DFT results

Zn3SeTe2 (P3m1) by r²SCAN => cell volume per atom 26.6 Å3/atom
NiMoHfSi2 (I-4m2, No. 119), on the lattice of HfCoNiSi2 by GGA-PBEsol => lowest optical phonon frequency at Γ (imaginary shown as negative) 133.7 cm-1
TlRbTe (R3m, No. 160) by WC => theoretical direct gap E_g,dir 1.734 eV
Mo2Ru4AgAl (R-3m) by PET-OMat-S (machine-learned potential) (remark: without LO-TO splitting) => highest phonon wavenumber at q = 0 (without LO–TO splitting) 352 cm-1
PtSn3S7Te (R3m, No. 160) by GGA-PBEsol (remark: without LO-TO splitting) => highest phonon wavenumber at q = 0 (without LO–TO splitting) 333 cm-1
CSi7 (Pmm2, No. 25) by PET-OMAD-S (machine-learned potential) => Debye temperature (elastic) 622.2 K
GaPtLi2 (F-43m, No. 216) by PET-OMAD-S (machine-learned potential) => cell volume per atom 13.4 Å3/atom; vs observed: volume 13.97 Å³/atom (diffraction)
AlFe2B2 MAB phase by LDA => electronic DOS in a window of about ±0.2 eV centered on the Fermi energy 0.603 states/eV per atom, spin polarization near E_F -14.49 %, highest spin magnetic moment among all atomic sites 1.161 μB; vs observed: ordered moment 1.3 μB (for Fe, 8 K, neutron powder diffraction)
ordered PtSi0.5Ge1.5 (Pn-3m, No. 224) by GGA-PBEsol => electronic DOS in a window of about ±0.4 eV centered on the Fermi energy 0.382 states/eV per atom, E_mix (ref. PtSi2 and PtGe2, both Fm-3m) 22.21 meV/atom
Al3BN3P (P3m1, No. 156) by GGA-PBEsol => cell volume per atom 10.9 Å3/atom
MoTiSnS5Se (Cm, No. 8) by rVV10 (remark: doubtful: the cell and its end members may not have kept one structure) => E_mix (ref. SnTi2S5Se and SnMo2S5Se, both Cm) 49.58 meV/atom
SnSrSe2 (R-3m, No. 166) by GGA-PBEsol => harmonic mean of the directional hole effective masses 0.297 m₀, modulus of rigidity (Hill average) 27.49 GPa, modulus of elasticity (Hill average) 69.70 GPa, elastic tensor component C11 82.47 GPa, elastic tensor component C12 25.31 GPa